{"formula": "Cd4HgSeTe4", "sg": "I-4", "case": "+2.4% uniaxial strain along [110], other dimensions held", "xc": "HSE06", "wavenumber of the lowest-lying optical phonon at the Brillouin zone centre (negative if imaginary) [cm-1]": 34.96}
{"formula": "AlIn3Sb4", "sg": "P-43m", "xc": "r²SCAN", "average volume per atom [Å³/atom]": 33.6}
{"formula": "intermetallic VAu4", "sg": "I4/mmm", "xc": "MACE-MPA-0 (machine-learned potential)", "wavenumber of the lowest-lying optical phonon at the Brillouin zone centre (negative if imaginary) [cm-1]": 40.49}
{"formula": "MgBi2O6", "sg": "P42/mnm", "case": "+1% biaxial strain in the (001) plane, other dimensions held", "xc": "PET-OMat-S (machine-learned potential)", "elastic strain energy [meV per atom]": 1.965, "average in-plane normal stress (+ tensile, − compressive) [GPa]": 2.279}
{"formula": "intermetallic Mg2PdNi", "sg": "P4/mmm", "xc": "PBEsol", "wavenumber of the lowest-lying optical phonon at the Brillouin zone centre (negative if imaginary) [cm-1]": 114.5}
{"formula": "LaCo2B2", "sg": "I4/mmm", "case": "-1% biaxial strain in the (001) plane", "xc": "PBEsol", "N(E) within ~0.2 eV of EF [states/eV per atom]": 0.447, "orientationally averaged unscreened plasma frequency [eV]": 3.990, "in-plane Drude plasma frequency [eV]": 3.666, "Drude ħω_p (c-axis component) [eV]": 4.571, "ρ × λ (directional average) [10⁻¹⁶ Ω m²]": 13.25, "product of resistivity and electron mean free path in the ab plane [10⁻¹⁶ Ω m²]": 15.20}
{"formula": "AsBe2Li2P", "sg": "P-6m2", "xc": "SOGGA11-X", "computed Eg (direct) [eV]": 3.955}
{"formula": "AgNa2RbSSe", "sg": "Imm2", "xc": "r²SCAN", "formation energy from the elements [eV per atom]": -0.84}
{"formula": "zinc-blende CdS", "case": "+4.5% [110]/[001] shear strain", "xc": "GW (G0W0@r2SCAN)", "computed bandgap energy [eV]": 2.13, "measured": "unstrained CdS (zincblende, F-43m): band gap = 2.53 eV (300 K, direct)"}
{"formula": "Lu2Pt2Al", "sg": "Immm", "case": "on the lattice of Lu2Ni2Al", "xc": "PBEsol", "remark": "without LO-TO splitting", "highest Γ-point phonon frequency [cm-1]": 446}
{"formula": "ScCu5", "sg": "P6/mmm", "xc": "HISS+SOC", "average volume per atom [Å³/atom]": 14.2}
{"formula": "intermetallic CdSn", "sg": "Pm-3m", "xc": "PBEsol", "remark": "without LO-TO splitting", "highest Γ-point phonon frequency [cm-1]": 86}
{"formula": "O5Sb2Si", "sg": "Cmc21", "xc": "r²SCAN", "remark": "doubtful: it relaxed to a cell whose proportions differ from the given one's by over 8%", "directionally averaged hole effective mass (harmonic mean) [m₀]": 2.870, "maximum phonon frequency at Γ (simulation cell) [cm-1]": 1040}
{"formula": "In4NSb3", "sg": "P3m1", "xc": "HSE12+SOC", "average volume per atom [Å³/atom]": 29.6}
{"formula": "rubidium vanadium manganese fluoride Rb2VMnF6", "sg": "Fm-3m", "xc": "PBEsol+U", "average volume per atom [Å³/atom]": 14.9}
{"formula": "O3Si2", "sg": "P21/c", "xc": "r²SCAN", "computed Eg (direct) [eV]": 1.220}
{"formula": "intermetallic Ti3NiCu8", "sg": "P-3m1", "xc": "PBEsol", "K0 [GPa]": 152}
{"formula": "AgGaSe2", "sg": "C2", "xc": "PBEsol", "maximum phonon frequency at Γ (simulation cell) [cm-1]": 259.2}
{"formula": "ZrCu2Zn", "sg": "Fm-3m", "xc": "PBEsol+SOC", "N(E) within ~0.2 eV of EF [states/eV per atom]": 0.338, "average vF [10⁵ m/s]": 5.557}
{"formula": "ReSTe", "sg": "F-43m", "xc": "vdW-DF3-opt1", "average volume per atom [Å³/atom]": 21.3, "measured": "volume = 21.11 Å³/atom (296 K, diffraction)"}
{"formula": "aluminum arsenide AlAs", "sg": "P42/mnm", "xc": "sX-LDA", "wavenumber of the lowest-lying optical phonon at the Brillouin zone centre (negative if imaginary) [cm-1]": 31.50}
{"formula": "indium sulfide InS", "sg": "Pnnm", "xc": "r²SCAN", "average volume per atom [Å³/atom]": 24.9, "measured": "volume = 23.29 Å³/atom (diffraction)"}
{"formula": "La2Ag4ZnIn3", "sg": "Amm2", "case": "+6.75% shear strain between [100] and [010]", "xc": "PET-OMAD-S (machine-learned potential)", "elastic strain energy [meV per atom]": 6.012, "τ [GPa]": 1.222}
{"formula": "La4O3Se", "sg": "Pm-3m", "xc": "HSE06", "remark": "doubtful: it includes the strain energy of another functional's geometry", "mixing enthalpy with respect to Fm-3m LaSe and Fm-3m LaO [meV per atom]": 353.8}
{"formula": "intermetallic MnPb", "sg": "P213", "xc": "PBEsol+DMFT", "maximum PM-phase persistent d-shell moment [Bohr magnetons]": 3.731, "largest unscreened (instantaneous) d-shell local moment [Bohr magnetons]": 3.822}
{"formula": "chalcopyrite AgSe2Tl", "xc": "LDA", "single-crystal elastic constant C44 [GPa]": 20.16, "Poisson's ratio (Hill)": 0.385, "longitudinal acoustic velocity (polycrystalline average) [km s⁻¹]": 3.230, "S-wave velocity of the polycrystalline material [km s⁻¹]": 1.396, "elastic Debye temperature θD [K]": 155.0}
{"formula": "O4SiZn2", "sg": "Cmmm", "xc": "HSE06", "average volume per atom [Å³/atom]": 9.7, "measured": "O4SiZn2 (R-3): volume = 12.42 Å³/atom (diffraction)"}
{"formula": "AgGa2SbSe2", "sg": "I-4m2", "xc": "PBEsol", "wavenumber of the lowest-lying optical phonon at the Brillouin zone centre (negative if imaginary) [cm-1]": 34.32, "κl,avg (300 K) [W/m·K]": 2.264, "lattice contribution to the thermal conductivity normal to the c axis at 300 K [W/m·K]": 2.774, "average lattice thermal conductivity of the isotopically pure crystal at 300 K [W/m·K]": 2.281}
{"formula": "AlCdGaS2SeTe", "sg": "P1", "xc": "r2SCAN+SOC", "effective mass of electrons [m₀]": 0.22}
{"formula": "MgAgAs-type LuNiSb", "xc": "PBEsol", "lattice parameter a [angstrom]": 6.184, "mass density [g cm⁻³]": 9.983, "average nearest-neighbor distance [angstrom]": 2.678, "shortest Lu nearest-neighbour distance [angstrom]": 2.678, "maximum first-shell bond length around lutetium [angstrom]": 2.678, "measured": "a = 6.219 Å (diffraction)"}
{"formula": "intermetallic TiCrNiAl", "sg": "F-43m", "xc": "PBEsol", "elastic Debye temperature θD [K]": 433.8}
{"formula": "potassium hydride KH", "sg": "P63/mmc", "xc": "AFQMC", "cohesive energy (E_coh) [eV per atom]": 1.841, "measured": "KH (Fm-3m): cohesive energy = 1.89 eV per atom"}